CdZn₃O₄ in P4̄m2, tetragonal | PET-OMat-S+D3(BJ) (machine-learned potential) | bulk modulus: 124 GPa
ScGeSe₃ in Cmc2₁, orthorhombic, under biaxial strain of -0.5% in the (010) plane | r2SCAN meta-GGA | density of states within about 0.2 eV of the Fermi level: 0.230 states/eV per atom
TaTiNi₂Ge₄ in P4mm, tetragonal, 10 GPa | SCAN | calculated band gap: 0.00 eV
Te2AsPI2 in Pm | AFQMC | cohesive energy: 2.365 eV/atom
VRuGe in P6̄m2, hexagonal | HSE12s (remark: without LO-TO splitting) | highest zone-center phonon: 300 cm⁻¹
MnCo₂Al in Fm3̄m, cubic, under biaxial strain of -0.8% in the (001) plane | WC | density of states within about 0.2 eV of the Fermi level: 0.528 states/eV per atom | mean Fermi velocity: 1.630 10⁵ m/s | spin polarisation near the Fermi level: 84.78 % | largest spin moment on one atom: 2.562 μB
In₃Al₃Sb₂As₄ in P3m1, trigonal | PET-OMAD-S+D3(BJ) (machine-learned potential) (remark: without LO-TO splitting) | highest zone-center phonon: 365 cm⁻¹
Ti₅Ir in Cmmm, orthorhombic | DFT (PBEsol) | volume: 15.5 Å³ per atom
Hf₃TiN₄ in Pmmm, orthorhombic | AM05 | calculated band gap: 0.00 eV
ZrTiHfS₆ in Cm, monoclinic | HSE06+D3(BJ) | formation energy: -1.76 eV per atom
In₆NP₂As₃ in P3m1, trigonal | r²SCAN+SOC | formation energy: -0.22 eV per atom
W₂RuNi in I4/mmm, tetragonal | DFT (PBEsol) | formation energy: 0.00 eV per atom
D022 TaNi₃ in I4/mmm, tetragonal, under biaxial strain of -3.6% in the (001) plane | HISS | volume: 11.3 Å³ per atom; vs lab value: unstrained TaNi3 (I4/mmm): volume = 12.26 Å³/atom (diffraction)
Nb2Mn3Si in R-3m | DFT-LDA | density of states within about 0.2 eV of the Fermi level: 1.193 states/eV per atom | spin polarisation near the Fermi level: 44.55 % | largest spin moment on one atom: 0.873 μB
HfZrGe2O8 in I-4m2 | DSH | calculated band gap: 7.65 eV
Li3Sb in Pm-3n | revTPSS | calculated band gap: 0.52 eV; vs lab value: Li3Sb (α, Na3As type, P63/mmc): band gap = 1.0 eV (thermal gap, approximate)
K₄CaSnSe₂Te₂ in Pm, monoclinic | mBEEF | formation energy: -1.15 eV per atom
AgCu2AuSn2 in I4mm, +3.6% shear strain between [110] and [001] | vdW-DF-cx | density of states within about 0.2 eV of the Fermi level: 0.307 states/eV per atom | energy relative to the unstrained cell: 0.909 meV/atom | shear stress: 0.407 GPa
Mg₂Cd₃S₅ in R3̄m, rhombohedral | r2SCAN meta-GGA | lattice constant a: 3.790 Å | lattice constant c: 46.48 Å | density: 4.707 g/cm³ | mean distance to the nearest neighbour: 2.663 Å | shortest distance from Mg to its first shell of neighbours: 2.631 Å | longest distance from Mg to its first shell of neighbours: 2.632 Å
CaN₆ in Fddd, orthorhombic | SG4 | calculated band gap: 3.45 eV
BiY₃Se₆ in Pm, monoclinic | HSE06+D3(BJ) | calculated band gap: 2.10 eV
MgCd₃Se₄ in R3m, rhombohedral | r2SCAN meta-GGA | lowest optical phonon at the zone centre (negative if imaginary): 28.51 cm⁻¹ | mean electronic relative permittivity: 5.830 | long-wavelength refractive index (mean over directions): 2.415
ScAgS2 in P-421m | DFT (PBEsol) | hole mass (harmonic mean over directions): 0.515 m_e | shear modulus (Hill average): 37.35 GPa | Young's modulus (Hill average): 97.03 GPa | elastic constant C11: 125.1 GPa | elastic constant C12: 54.74 GPa
Ti₂TaZrN₄ in I4/mmm, tetragonal | HISS+SOC | density of states within about 0.2 eV of the Fermi level: 0.339 states/eV per atom